DFT results

Within BLYP, SnC3 (P-4m2) is found to have a calculated smallest direct gap of 0.660 eV.
Ruddlesden-Popper PbBa2O4 was studied in LDA, where its calculated smallest direct gap equals 1.800 eV.
BeF2 (Ibam) was studied in PBE0@PBE, where its calculated smallest direct gap equals 11.35 eV.
GaScSi2O7 (C2) was studied in r²SCAN, where its calculated smallest direct gap equals 4.877 eV.
Within HSEsol, a two-dimensional crystal of Bi2CdS4 is found to have a calculated smallest direct gap of 2.136 eV.
Within PBE+D3, CuNaO2 (Cmcm) is found to have a calculated smallest direct gap of 0.836 eV.
Within PBEsol+U, ordered Mg0.5Zn0.5O (P3m1) is found to have a calculated smallest direct gap of 2.139 eV. As measured, Mg0.5Zn0.5O (alloy, P63mc) has a band gap of 4.5 eV (film).
vacancy-ordered double perovskite Cs2TeI6 (under uniaxial strain of +1% in the [111] direction) was studied in PBE0@PBE, where its calculated smallest direct gap equals 2.811 eV.
Within GGA-PBE, GeTi3O8 (P-4m2) (on the lattice of HfTi3O8) is found to have a calculated smallest direct gap of 2.165 eV.
Within r²SCAN, Mg2GeO4 (P-3m1) (+1.6% [11-20] uniaxial strain, lateral dimensions fixed) is found to have a calculated smallest direct gap of 4.173 eV. When Mg2GeO4 (spinel, Fd-3m) is measured, the optical gap is 5.1 eV (film, spectroscopic ellipsometry).
SC16 GaAs (under an applied pressure of 4 GPa) was studied in HSE06, where its calculated smallest direct gap equals 0.178 eV. In the lab, GaAs (cubic, F-43m) at ambient pressure shows a band gap of 1.42 eV (direct).
SnLi2F6 (P-31m) (+1% [11-20] uniaxial strain, lateral dimensions fixed) was studied in PW91, where its calculated smallest direct gap equals 4.410 eV.
Within PBE0, ordered In0.625Al0.25Ga0.125Se (C2) is found to have a calculated smallest direct gap of 1.397 eV.
Within GGA-PBEsol, ordered Ga1.5Al0.5O3 (Cm) is found to have a calculated smallest direct gap of 2.825 eV. Experimentally, Ga1.5Al0.5O3 (alloy, monoclinic beta, C2/m) has a band gap of 5.15 eV (film, XPS energy loss onset).
vacancy-ordered double perovskite SnCs2Cl6 was studied in r²SCAN, where its calculated smallest direct gap equals 3.120 eV. Measurements on it find a band gap of 3.9 eV (vacancy-ordered double perovskite).
AlGa2As3 (Imm2) was studied in HSE06@PBE, where its calculated smallest direct gap equals 1.698 eV.